Task: estimate the BEEF-vdW result for Cd$_{3}$Ga$_{3}$Sb$_{3}$SeS$_{2}$ [No. 8].
Answer: atomic volume 29.3 Å^3/atom

Q: What does optPBE-vdW give for Zn$_{3}$S$_{2}$Se [No. 160] (+4.5% biaxial strain in the (0001) plane)?
A: The atomic volume is 23.0 Å^3/atom.

Q: What does PET-MAD-S 1.6+D3(BJ) (machine-learned potential) give for CsRb$_{2}$MgBr$_{5}$ [No. 71] (-1.5% biaxial strain in the (100) plane)?
A: The strain energy E$_{s}$ is 2.229 meV per atom and the mean in-plane stress (negative in compression) is -0.672 GPa.

Q: What does evGW@r²SCAN give for Sr$_{5}$MgSe$_{6}$ [No. 12]?
A: The calculated energy band gap is 3.93 eV.

Q: What does PET-MAD-S 1.6 (machine-learned potential) give for Rb2Ag2SeTe [P-6m2] (-2% biaxial strain in the (10-10) plane) (remark: without LO-TO splitting)?
A: The maximum zone-center phonon frequency (no LO-TO splitting) is 163 1/cm.

Task: estimate the PBEsol result for Mg$_{2}$ZrRh$_{4}$Ge [No. 123].
Answer: atomic volume 14.8 Å^3/atom

Q: What does r²SCAN+rVV10 give for ZrPtS$_{3}$Te [No. 156] (remark: without LO-TO splitting)?
A: The maximum zone-center phonon frequency (no LO-TO splitting) is 335 1/cm.

Task: estimate the HISS result for CuAl3 [P21/m] (remark: doubtful: the k-mesh, or the interpolation on it, may be too coarse).
Answer: near-Fermi-level density of states (DOS, window half-width ≈ 0.2 eV) 0.298 states/eV per atom

Q: What does PBEsol give for PbGeSi4 [Imm2]?
A: The formation energy is 0.22 eV per atom.

Q: What does rVV10 give for WSn$_{3}$S$_{5}$Se$_{3}$ [No. 6] (remark: without LO-TO splitting)?
A: The maximum zone-center phonon frequency (no LO-TO splitting) is 389 1/cm.

Experiment gives ScN (Fm-3m) a highest zone-centre phonon of 340.7 cm⁻¹ (film, spectroscopic ellipsometry).
Q: What does HSE06 give for rock-salt ScN (+1.5% uniaxial strain along [111]) (remark: without LO-TO splitting)?
A: The maximum zone-center phonon frequency (no LO-TO splitting) is 302 1/cm.

Task: estimate the r²SCAN+D3(BJ)-ATM result for KNa$_{2}$ZnH$_{5}$ [No. 71] (-0.5% biaxial strain in the (001) plane).
Answer: static dielectric constant κ 12.5

Q: What does r2SCAN give for AlLaSn [No. 139]?
A: The calculated energy band gap is 0.00 eV.

Q: What does HISS give for In$_{2}$SnTe$_{5}$ [No. 1]?
A: The calculated E$_{g}$ (direct) is 1.630 eV.

Task: estimate the SevenNet-0 (machine-learned potential) result for EuAgSF [No. 129].
Answer: modulus of rigidity (Hill average) 21.44 GPa, VRH Young's modulus 57.84 GPa, C$_{11}$ 105.8 GPa, C$_{12}$ 48.90 GPa, C$_{13}$ 47.27 GPa and C$_{33}$ 81.26 GPa

Q: What does r2SCAN give for Mg$_{3}$N$_{2}$ [No. 194] (-2.25% biaxial strain in the (0001) plane, other dimensions held)?
A: The strain energy E$_{s}$ is 13.34 meV per atom and the mean in-plane stress (negative in compression) is -8.020 GPa.